DFT results

Crystal, Space group, System, Theory, Remark, Result, measured
L10 MnNi, -, at 9 gigapascals, DFT (r2SCAN), "doubtful: the run may have ended in a false, metastable or unconverged electronic or spin state", volume 11 Å³ per atom, MnNi (P4/mmm) at ambient pressure: volume 11.89 Å³/atom (diffraction)
CdZnS2, P-4m2, -1.5% biaxial strain in the (001) plane, DFT-PBE, -, lattice strain perpendicular to the (001) planes 1.882 %, -
thortveitite-type zinc diphosphate, -, -, vdW-DF2, -, computed direct band gap 3.934 eV, -
TaSbBr, -, "ultrathin sheet, same cell size and shape as TaAsBr", DFT-PBE, without LO-TO splitting, top zone-centre optical mode 203 1/cm, -
cubic perovskite barium titanium oxide, -, +2% [001] uniaxial strain, WC, doubtful, harmonic average of the effective mass of holes over crystal directions 1.161 mₑ, -
B1 vanadium monocarbide, -, -, MS2, -, D(E) averaged from about 0.2 eV below to about 0.2 eV above EF 0.544 states/eV per atom; average Fermi velocity 4.851 10⁵ m/s, -
V3Sn2O9, Cc, -, DFT (r2SCAN), -, maximum local spin moment 1.020 Bohr magnetons, -
tetragonal ordered AlAs₀.₅Sb₀.₅, P-4m2, "biaxially strained by +2% in the (001) plane, cell otherwise fixed", hybrid DFT (HSE06), -, computed Eg 1.3 eV, -
tetragonal Ag₂HgSnSe₄, I-42m, -, DFT-PBEsol, -, single-crystal elastic constant C44 19.67 GPa; Tm 600.3 K; Voigt-Reuss-Hill Poisson ratio ν_VRH 0.386; polycrystalline longitudinal sound velocity 3.325 km/s; aggregate shear-wave velocity VS 1.434 km/s; Debye temperature derived from elastic moduli 160.0 K, "Ag2HgSnSe4 (orthorhombic, Pmn21): melting point 557 °C"
monoclinic SnSi₅C₂Ge₄, Cm, -, DFT-PBE, -, length of lattice vector a 16.36 Å; b-axis lattice constant 3.740 Å; length of lattice vector c 7.538 Å; crystallographic density Dx 4.245 g/cm3; mean nearest-neighbour distance 2.149 Å; interaxial angle β in the conventional cell 103.3 °, -
trigonal BaTlSiH, P3m1, -, DFT-PBEsol, doubtful, average first-shell bond length around the Tl site 2.091 Å, -
CdSnBr₆, -, ultrathin sheet, hybrid DFT (HSE06), -, computed Eg 3.1 eV, -
tetragonal BFN, P4/mmm, under biaxial strain of -3% in the (001) plane, DFT-PBE, not the ground state, total magnetic moment per atom 0.4 μB/atom, -
hexagonal ordered Ge₀.₅Si₀.₅O₂, P-6m2, -, DFT (r2SCAN), -, computed Eg 5.0 eV, -
In4PAs3, R3m, -2.4% uniaxial strain along [11-20], GFN1-xTB (tight binding), -, volume 27 Å³ per atom, -
monoclinic Pb₂SiN₂Cl₂, C2/m, at 2 gigapascals, r²SCAN+rVV10, -, volume 19 Å³ per atom, -
tetragonal Nb₂MoO₆, P4₂/mnm, -, DFT (r2SCAN), -, computed Eg 0.0 eV, -
triclinic HfMoPt₈, P-1, -2.4% [001] uniaxial strain, vdW-DF, -, volume 16 Å³ per atom, -
monoclinic IrNi₃Ge₄, P2₁/m, -, MACE-MPA-0 (machine-learned potential), -, formation enthalpy -0.3 eV/atom, -
trigonal Ag₂PbAsI, P3m1, -, PBE+D3, -, softest optical mode frequency at q = 0 (negative if unstable) 19.99 1/cm, -
rhombohedral ordered Cd₀.₅Mg₀.₅S, R3m, -, AM05, -, volume 24 Å³ per atom, -
cubic Zr₃Sc, Pm-3m, +3.38% shear deformation between [110] and [001], vdW-DF-cx, -, DOS at the Fermi level 1.592 states/eV per atom, -
triclinic TaVMoO₈, P1, "P1 configuration, 80% heteroatomic pairs", DFT (r2SCAN), -, formation enthalpy -2.5 eV/atom, -
AgCoO2, P4/mmm, at 16 GPa, DFT-PBE, not the ground state, total magnetic moment per atom 0.7 μB/atom, -